First-principles data

[r2SCAN+rVV10] InSbSe [No. 55]: crystal density = 5.77 g cm⁻³, energy relative to the most stable decomposition products = -11 meV/atom, cohesive energy = 3.16 eV/atom
[DFT (PBEsol)] AgMg₂InTe₄ [No. 121], neutral V_In defect, at the In-rich extreme: E_f = 3.1 eV
[the study of a defect (r2SCAN, against HSE06's band edges)] Ca3Mg2Cu2P4 [P-3m1], interstitial C: formation energy of the defect with the Fermi level at mid-gap, under growth conditions that favour it = 3.32 eV, formation energy of the interstitial with the Fermi level at midgap, referenced to the pure element = 3.32 eV
[r2SCAN+rVV10] MgCdZn2S4 [I-4]: crystal density = 3.83 g cm⁻³, energy relative to the most stable decomposition products = 24 meV/atom, cohesive energy = 3.44 eV/atom
[band alignment in G0W0 (on r2SCAN's bands)] Ba₂AgScO₄ (101) [No. 123] (remark: about 1.1 eV more on a face of like energy): ionization energy (G0W0) = 5.20 eV, one-shot GW electron affinity at the most stable facet = 1.82 eV
[an optimally tuned hybrid (PBE-based)] LiInSe2 [Pna21]: tuned short-range exact-exchange admixture = 34.1 %, spread of the Wannier function used for tuning = 2.36 Å²
[HSE06 hybrid DFT] GeSi2Se6 [Fdd2]: calculated E_g^dir = 2.79 eV, calculated E_gap with SO coupling = 2.78 eV
[r2SCAN meta-GGA] LaMgAg₄ [No. 65]: B_0 = 73 GPa
[r2SCAN, against HSE06's band edges] weberite-type La₃TaO₇, Naᵢ defect: donor depth below E_c = 0.50 eV, depth ΔE of the deepest defect level from the closer of E_c and E_v = 0.50 eV
[r2SCAN+rVV10] ScAlCO [No. 166]: magnetic moment per atom = 0.0 μB/atom
[r2SCAN meta-GGA] Ni2AlSi [P21]: cell volume per atom = 11 Å³ per atom
[r2SCAN meta-GGA] ThNi₂Ge₂ (102) [No. 139], nonmagnetic calculation: work function Φ = 3.8 eV
[G0W0 with spin-orbit coupling] HgGa₄As₄Se [No. 160]: calculated band-gap energy = 0.9 eV
[r2SCAN meta-GGA] Y₇TaPd₄₀Sn₈ [No. 139]: B_0 = 139 GPa
[a hybrid's calculation of manganese's light (HSE06 ΔSCF on r2SCAN+U's structure, scaled to measurement)] CaYBiSe₄ [No. 62], ion: Mn2+: luminescence energy of divalent manganese = 2.072 eV
[r2SCAN meta-GGA] Pd₁₃Zn₃ [No. 139]: formation enthalpy = -0.3 eV/atom
[an optimally tuned hybrid (PBE-based)] Cu2ZnSiSe2S2 [C2]: tuned short-range exact-exchange admixture = 26.6 %, spread of the Wannier function used for tuning = 0.78 Å²
[HSE06 hybrid DFT] Mg₂Cd₂Te₃Se [No. 115]: calculated band-gap energy = 2.1 eV
[r2SCAN meta-GGA] Cs₂SeS (102̄) [No. 14]: E_surf = 0.1 J/m2
[r2SCAN meta-GGA] Li₂₄CrNb₇O₃₂ [No. 8] (remark: the magnetic order is undecided): magnetic moment per atom = 0.0 μB/atom
[r2SCAN meta-GGA] Co32NiB31 [Pm], no spin: crystal density = 7.70 g cm⁻³, cohesive energy = 5.67 eV/atom, N(E_F) = 0.377 per eV per atom
[r2SCAN meta-GGA] Hf4NbN5 [P-6m2], (20-21) surface: E_surf = 2.2 J/m2
[HSE06 hybrid DFT] Er3GaS6 [Pnnm] (remark: 4f levels left out): calculated E_g^dir = 1.74 eV, calculated E_gap with SO coupling = 1.71 eV; vs expt.: Er3GaS6 (Cmc21): band gap 3.08 eV (powder, optical absorption edge)
[r2SCAN+rVV10] NaCl-type scandium phosphide: modulus of rigidity (G) = 71 GPa, modulus of elasticity in tension = 174 GPa
[HSE06 hybrid DFT] CaSbO₃ [No. 146]: calculated E_g^dir = 3.53 eV
[r2SCAN meta-GGA] rutile (titanium dioxide), (301)-oriented surface: E_surf = 1.1 J/m2; vs expt.: TiO2 (rutile, P42/mnm): mean surface energy 2.2 J/m² (surface enthalpy)
[RPBE] SbTe₂ (011̄3) [No. 164]: DFT (RPBE) adsorption energy for H* = 0.41 eV
[r2SCAN+rVV10] pyrite-type MgSe₂: crystal density = 4.53 g cm⁻³, energy relative to the most stable decomposition products = -22 meV/atom, cohesive energy = 3.41 eV/atom
[r2SCAN meta-GGA] Cd₃ZnSe₄ [No. 215]: crystal density = 5.49 g cm⁻³, energy relative to the most stable decomposition products = 9 meV/atom, cohesive energy = 2.63 eV/atom
[r2SCAN meta-GGA] Ba₃YB₉O₁₈ [No. 176]: crystal density = 3.87 g cm⁻³, energy relative to the most stable decomposition products = 8 meV/atom, cohesive energy = 6.71 eV/atom; vs expt.: density 3.89 g/cm³ (calculated from X-ray cell)
[r2SCAN meta-GGA] CrFe₃ [No. 221]: elongation ratio of the Wulff shape = 1, equilibrium morphology flatness = 1, area-weighted mean surface energy from the Wulff construction = 2.385 J/m2, energy of formation of a 5 nm nanocrystal = 0.375 eV/atom, Wulff shape sphericity Ψ = 0.98
[r2SCAN+rVV10] CrAs [Pnma], no spin: formation enthalpy = -0.1 eV/atom